GGA-PBEsol gives CaLaNi2O6 (space group Fm-3m, #225) an a of 7.484 angstrom, a crystal density of 6.216 g cm⁻³ and a ⟨d_NN⟩ of 2.026 angstrom.

GFN1-xTB (tight binding) predicts that In6P5As (space group Cm) (+1% uniaxial strain along [001]) has a total energy per atom referenced to zero strain of 0.544 meV atom⁻¹ and an axial stress under uniaxial loading (tensile positive) of 0.662 GPa.

LDA gives CuSbBr4 (space group P2/m, #10) a minimum optical phonon frequency ω_min at the Γ point (imaginary modes negative) of 41.68 cm⁻¹.

LDA gives HfSiCSn (space group P3m1) an atomic volume of 17 Å3/atom.

GGA-PBEsol gives Au2In (space group P63/mmc) a near-Fermi-level density of states (DOS, window half-width ≈ 0.2 eV) of 0.249 states/eV per atom.

GW (G0W0 from PBE) gives GaAlO3 (space group R32, #155) (+1.5% biaxial strain in the (0001) plane) a computed minimum direct energy gap of 6.007 eV. In the lab, GaAlO3 (alloy, R-3c) shows a band gap of 6.45 eV (film, XPS energy-loss onset).

GGA-PBE gives wurtzite aluminum nitride (space group P6_3mc, #186) (+0.75% uniaxial strain along [11-20]) a computed minimum direct energy gap of 3.939 eV. Experiment gives unstrained AlN (adamantine, P63mc) a band gap of 6.2 eV (300 K).

GGA-PBE gives 2H delafossite silver indium oxide (remark: doubtful: the gap is so narrow that the bands may be inverted) a conduction-band effective mass of 0.28 m0.

GGA-PBEsol gives zincblende Si0.5Ge0.5 an incompressibility of 81 GPa.

WC gives RuCo (space group Pm-3m, #221) a near-Fermi-level density of states (DOS, window half-width ≈ 0.2 eV) of 1.695 states/eV per atom, an average electron speed at the Fermi level of 3.204 10⁵ m/s, a spin polarization around the Fermi energy of -50.35 % and a largest single-site spin moment (m_max) of 1.313 μ_B.

AM05 predicts that Sr2CaTi3O9 (space group P4/mmm) (at 4.5 GPa) (remark: doubtful) has a m_h* (harmonic average over directions) of 1.108 m0.

PET-MAD-S 1.6 (machine-learned potential) predicts that Ga6P5As (space group P-4m2) (+0.5% uniaxial strain along [100]) has an atomic volume of 21 Å3/atom.

GGA-PBEsol gives InMnO3 (space group P6_3/mmc, #194) (-1.6% biaxial strain in the (0001) plane) (remark: not the ground state) an a of 3.312 angstrom, a c lattice constant of 11.92 angstrom, a crystal density of 6.386 g cm⁻³, a ⟨d_NN⟩ of 1.974 angstrom, a minimum first-shell distance around O of 1.912 angstrom and a maximum distance from O to its first-shell neighbors of 1.933 angstrom.

GGA-PBEsol gives HfTiAg (space group I4mm) (-0.5% biaxial strain in the (100) plane) a near-Fermi-level density of states (DOS, window half-width ≈ 0.2 eV) of 0.495 states/eV per atom, an average electron speed at the Fermi level of 4.060 10⁵ m/s, a total energy per atom referenced to zero strain of 0.630 meV atom⁻¹ and a mean in-plane normal stress in the tension-positive convention of -1.022 GPa.

EAM (force field) predicts that MgAu2Al (space group P6_3/mmc, #194) (-2% uniaxial strain along [0001]) has a total energy per atom referenced to zero strain of 2.912 meV atom⁻¹ and an axial stress under uniaxial loading (tensile positive) of -2.514 GPa.

PBE+U gives Ca2YFe3O8 (space group P4/mmm, #123) an a of 3.843 angstrom and a c lattice constant of 11.84 angstrom.

GGA-PBEsol predicts that Ni2AsBr (space group P-4m2, #115) (+1.2% uniaxial strain along [100]) has an atomic volume of 18 Å3/atom.

GGA-PBEsol predicts that sillimanite (Al2SiO5) (space group Pnma, #62) has an atomic volume of 10 Å3/atom. As measured, it has a volume of 10.37 Å³/atom (diffraction).

MACE-MPA-0 (machine-learned potential) predicts that InI (space group Cmcm) has an incompressibility of 11 GPa.

GGA-PBE gives ZrWC2 (space group P-6m2) a heat of formation of -0.4 eV/atom.

PBEsol+U predicts that Li2ZrWO6 (space group R3, #146) has a computed minimum direct energy gap of 3.089 eV.

GGA-PBE gives Cs3La3Si2I4 (space group Cc, #9) (+0.5% biaxial strain in the (001) plane) an a of 10.30 angstrom, a cell parameter along the b axis of 14.59 angstrom, a c lattice constant of 15.54 angstrom, a crystal density of 4.117 g cm⁻³, a ⟨d_NN⟩ of 3.252 angstrom and a minimum first-shell distance around I of 3.266 angstrom.

HSE06@PBE gives GaAl2BN4 (space group Cm, #8) a computed band gap of 4.8 eV.

GGA-PBE predicts that Sr2Mn3Au6 (space group C2/c, #15) has a magnetization M of 0.0 μ_B/atom.